First-principles data

At the DFT (r2SCAN) level, rhombohedral Pb₃SnS₄ (R3̄m, #166) (under 4 GPa) (remark: doubtful: the gap is so narrow that the bands may be crossed or inverted) shows a computed Eg (direct) of 0.093 eV.
At the optB88-vdW level, LiZn2AlO4 (I-42m) shows a volume of 11.3 Å3/atom.
At the DFT (r2SCAN) level, tetragonal ordered MgCuAs₀.₇₅P₀.₂₅ (I4mm, #107) (remark: without LO-TO splitting) shows an ω_max(Γ) of 294 cm-1.
According to DFT (PBEsol), tetragonal NbAs (I4₁md, #109) ((100) biaxial strain, ε = +2.4%) has a volume of 17.6 Å3/atom. When unstrained NbAs (I41md) is measured, the volume is 17.39 Å³/atom (diffraction).